According to PET-OMat-S+D3(BJ) (machine-learned potential), alpha-quartz silicon(IV) oxide (P3121) (+1% (0001) biaxial strain) has an atomic volume of 12.9 A^3/atom. As measured, unstrained SiO2 (P3121) has a volume of 12.58 Å³/atom (diffraction).
At the DFT (PBEsol) level, BaSrSnTiO6 (Pmmm) shows an atomic volume of 13.0 A^3/atom.
According to DFT (PBE), zinc silicon nitride (R3m) has an atomic volume of 10.8 A^3/atom.
At the DFT (PBEsol) level, Ti2NbN3 (P-3m1) (+2.4% (0001) biaxial strain) shows an atomic volume of 10.0 A^3/atom.
At the PBE+D4 level, In3As2Sb (I-4m2) shows an atomic volume of 30.8 A^3/atom.
According to PET-OMat-S (machine-learned potential), ilmenite-type manganese metagermanate (R-3) (+0.8% (0001) biaxial strain) has an atomic volume of 11.0 A^3/atom. In the lab, unstrained MnGeO3 (Pbca) shows a volume of 12.07 Å³/atom (diffraction).
According to PET-OMat-S+D3(BJ) (machine-learned potential), ordered ZnS0.5Se0.5 (P-4m2) has an atomic volume of 21.0 A^3/atom.
At the PET-OMat-S+D3(BJ) (machine-learned potential) level, WMo3S4Se4 (P3m1) shows an atomic volume of 18.6 A^3/atom.
According to MACE-MPA-0 (machine-learned potential), LuSbO3 (R-3) has an atomic volume of 16.4 A^3/atom.
At the MACE-MPA-0 (machine-learned potential) level, CeC3O6H3 (R3m) (-1% (0001) biaxial strain) shows an atomic volume of 10.5 A^3/atom. Experimentally, unstrained CeC3O6H3 (R3m) has a volume of 10.49 Å³/atom (296 K, diffraction).
At the PET-OMat-S (machine-learned potential) level, WO2Cl (P4/mmm) (+1.6% (001) biaxial strain) shows an atomic volume of 19.4 A^3/atom.
At the PET-OMat-S (machine-learned potential) level, tritin tetranitride (P31c) shows an atomic volume of 17.4 A^3/atom.
According to MACE-MPA-0 (machine-learned potential), RuRh (P-6m2) has an atomic volume of 13.9 A^3/atom.
At the DFT (r2SCAN) level, Hg2O (Pn-3m) (at 1 GPa) shows an atomic volume of 22.9 A^3/atom.
At the DFT (PBEsol) level, octalithium plumbate (R-3) (pressurized to 2.5 GPa) shows an atomic volume of 9.0 A^3/atom. Measurements on Li8PbO6 (R-3) at ambient pressure find a volume of 9.24 Å³/atom (diffraction).
At the DFT (PBEsol) level, Cu3Zn (Pm-3m) shows an atomic volume of 11.8 A^3/atom.
According to PBE+D3(BJ), WSSe (R3m) has an atomic volume of 18.6 A^3/atom.
According to SevenNet-l3i5 (machine-learned potential), scheelite zirconium orthogermanate has an atomic volume of 10.8 A^3/atom. In the lab, it shows a volume of 10.41 Å³/atom (diffraction).
At the revPBE+D3(BJ) level, ordered Hg0.75Cd0.25 (P63/mmc) shows an atomic volume of 23.0 A^3/atom.
At the rigid-ion Morse (force field) level, Ti2SiGeO8 (Immm) (+1.5% (001) biaxial strain) shows an atomic volume of 9.9 A^3/atom.
At the PET-OMat-S (machine-learned potential) level, LaMnAu2 (P4/mmm) (+1% (001) biaxial strain) shows an atomic volume of 21.6 A^3/atom.
At the DFT (PBE) level, Li2CoTiO4 (P1) (Cm-ordered) shows an atomic volume of 9.0 A^3/atom.
At the PET-OMat-S (machine-learned potential) level, Zr2TaCo2Si3 (Cmc21) (+0.8% (001) biaxial strain) shows an atomic volume of 15.1 A^3/atom.
According to PET-OMat-S (machine-learned potential), BaHg (Pm-3m) (+2% (001) biaxial strain) has an atomic volume of 38.6 A^3/atom.